DFT results

Compound & Symmetry & Functional & V/N [Å^3/atom] & observed \\
\hline
Sc$_2$LiO$_3$ & C2/m, No. 12 & DFT-r2SCAN & 10 & - \\
NbTa$_2$Y$_3$O$_{12}$ & C2/c, No. 15 & DFT-r2SCAN & 12 & - \\
Pt$_2$K$_2$Ge & C2/c, No. 15 & DFT-r2SCAN & 24 & - \\
TiZr$_3$Ba$_4$O$_{12}$ & I4mm, No. 107 & r2SCANh & 14 & - \\
In$_2$ZnSiAs$_4$ & I$\bar{4}$, No. 82 & DFT-HSE06 & 25 & - \\
NbMg$_2$LaN$_4$ & P3$_1$21, No. 152 & DFT-r2SCAN & 15 & - \\
TeO2 & Fdd2 & DFT-HSE06 & 16 & TeO2 (P41212): volume 14.70 Å³/atom (diffraction) \\
pyrite-type SnO$_2$ & - & DFT-HSE06 & 11 & SnO2 (P42/mnm): volume 11.92 Å³/atom (diffraction) \\
wurtzite ZnS & P63mc & DFT-r2SCAN & 20 & volume 19.81 Å³/atom (diffraction) \\
Al$_2$HgTe$_4$ & Pc, No. 7 & r2SCAN+rVV10 & 32 & - \\
W$_{15}$Te$_6$Se$_{10}$S$_{14}$ & P3, No. 143 & HSE06+D3 & 19 & - \\
LaKTe$_2$ & R$\bar{3}$m, No. 166 & r2SCAN+rVV10 & 38 & volume 38.36 Å³/atom (diffraction) \\
CsKMg2H2F4 & I4/mmm & r2SCAN+rVV10 & 14 & - \\
Ba3AlN3 & P-1 & DFT-r2SCAN & 20 & - \\
KLaW2O8 & I-4 & DFT-r2SCAN & 15 & - \\
InZnLiAsP & P3m1, No. 156 & DFT-r2SCAN & 20 & - \\